Calculated properties

When β-SiC (+1% (001) biaxial strain) is calculated with PET-MAD-S 1.6+D3(BJ) (machine-learned potential), the energy difference ΔE with respect to the unstrained lattice is 2.484 meV atom⁻¹ and the average in-plane stress (tensile positive) is 3.843 GPa. We ran PBE on Ti3Hf2Zr3Si8 [Pmm2] and found that its density of states N(E) averaged over approximately E_F ± 0.4 eV is 0.548 states/eV per atom. We ran HSE06 on cubic perovskite PbHfO3 (optimization started from an orthorhombic Pmmm cell) and found that its calculated band gap is 3.5 eV. When PbHfO3 (perovskite, Pbam) is measured, the band gap is 3.4 eV (optical measurement). We ran PBEsol on CaCd2P2 [P-3m1] (remark: without LO-TO splitting) and found that its ω_max(Γ) is 254 cm⁻¹. When Ge3Sn [R3m] is calculated with LDA, the density is 5.588 g/cc, the mean NN distance is 2.486 Å, the lattice parameter a is 4.133 Å, the c lattice constant is 20.28 Å and the avg. NN distance at the Sn site (4 neighbors) is 2.581 Å. When a sheet of MoTe2 is calculated with HSEsol, the VBM depth below vacuum is 5.3 eV. When InGa4AlSb6 [Cm] (+3% (001) biaxial strain, out-of-plane dimension fixed) is calculated with LDA, the energy difference ΔE with respect to the unstrained lattice is 18.81 meV atom⁻¹ and the average in-plane stress (tensile positive) is 3.282 GPa. We ran LDA on Au4SSe [Amm2] (remark: doubtful: it includes the strain energy of another functional's geometry) and found that its heat of formation is 0.2 eV/atom. When CdSTe4 [Pmn21] is calculated with MS2 (remark: doubtful: it includes the strain energy of another functional's geometry), the heat of formation is 0.1 eV/atom. We ran MACE-MPA-0 (machine-learned potential) on SrPbTi2O6 [P4mm] and found that its lowest zone-centre optic mode frequency (negative when imaginary) is -78.27 cm⁻¹. When L12 Ni3Pt [Pm-3m] is calculated with MACE-MPA-0 (machine-learned potential), the volume is 12 Å^3/atom. We ran PBEsol on IrAl3 [Pm-3m] and found that its B_0 is 166 GPa. When an ultrathin sheet of WSeTe (uniaxial Δa/a_0 = +1% at fixed transverse dimensions, with a the shortest lattice vector) is calculated with PBE, the conduction band minimum below the vacuum level is 3.4 eV. We ran PBEsol+SOC on LuGa3 [Pm-3m] and found that its density of states N(E) averaged over approximately E_F ± 0.2 eV is 0.398 states/eV per atom. When Pd2NiPtGe4 [Pm] (-2.4% (001) biaxial strain, out-of-plane dimension fixed) is calculated with PBE, the density of states N(E) averaged over approximately E_F ± 0.2 eV is 0.313 states/eV per atom. We ran PBE on Ba6SrV10 [R-3m] and found that its net magnetization is 0.0 Bohr magnetons per atom. When PtAuNi2Si4 [Pm] is calculated with revPBE, the heat of formation is -0.3 eV/atom. When Ti3MoAl8 [Amm2] (-0.75% uniaxial strain along [100]) is calculated with TPSS, the density of states N(E) averaged over approximately E_F ± 0.4 eV is 0.546 states/eV per atom. When GdInN2 [R-3m] (+3% (0001) biaxial strain, out-of-plane dimension fixed) is calculated with PET-OMat-S (machine-learned potential), the energy difference ΔE with respect to the unstrained lattice is 27.16 meV atom⁻¹ and the average in-plane stress (tensile positive) is 9.621 GPa. When a sheet of ZrSe2 (on the lattice of PtSe2) is calculated with HSE06, the VBM depth below vacuum is 5.9 eV. We ran PET-MAD-S 1.6+D3(BJ) (machine-learned potential) on Ag6Cr2O8BrCl [P4mm] (uniaxial [100] strain of -3%, laterally clamped) and found that its energy difference ΔE with respect to the unstrained lattice is 4.476 meV atom⁻¹ and its longitudinal stress in uniaxial tension (+) or compression (−) is -3.153 GPa. We ran vdW-DF-C09 on AgO4I [I-42m] (+0.5% biaxial strain in the (001) plane) and found that its lowest zone-centre optic mode frequency (negative when imaginary) is 79.12 cm⁻¹. We ran PBEsol on Pt2GeSi [Pmc2_1] (under uniaxial strain of +0.75% in the [010] direction) and found that its density of states N(E) averaged over approximately E_F ± 0.4 eV is 0.263 states/eV per atom, its energy difference ΔE with respect to the unstrained lattice is 0.411 meV atom⁻¹ and its longitudinal stress in uniaxial tension (+) or compression (−) is 1.219 GPa. When Al2PAs [R3m] (-1.5% (0001) biaxial strain) is calculated with PET-OMat-S (machine-learned potential), the volume is 22 Å^3/atom. When NaGaH4 [P4_2/nmc] is calculated with MACE-MPA-0 (machine-learned potential), the heat of formation is -0.1 eV/atom. When CuAu-ordered GaAlN2 is calculated with GW (G₀W₀@PBE), the calculated direct band gap is 4.306 eV. We ran PBE on Pb2ZrTiO6 [P4mm] and found that its lattice parameter a is 5.663 Å, its c lattice constant is 4.461 Å, its density is 7.539 g/cc, its mean NN distance is 2.043 Å, its min. Zr–1NN distance is 1.964 Å and its longest Zr–neighbour distance in the first coordination sphere is 2.106 Å. When RuWN2 [P3m1] is calculated with PBE, the density of states N(E) averaged over approximately E_F ± 0.2 eV is 0.605 states/eV per atom and the mean Fermi speed is 3.534 10⁵ m/s. We ran HSE06 on an ultrathin sheet of TiS2 and found that its calculated direct band gap is 1.188 eV. When Ga7N2P5 [R3m] (+1.5% (0001) biaxial strain) is calculated with LDA, the energy difference ΔE with respect to the unstrained lattice is 4.961 meV atom⁻¹ and the average in-plane stress (tensile positive) is 2.986 GPa. When RuNbN2 [P4/mmm] (under an applied pressure of 12 GPa) is calculated with PBE, the density of states N(E) averaged over approximately E_F ± 0.2 eV is 0.498 states/eV per atom and the mean Fermi speed is 4.193 10⁵ m/s. When InTaC2 [P6_3mc] is calculated with PBE, the orientationally averaged effective hole mass (harmonic average) is 1.035 m₀.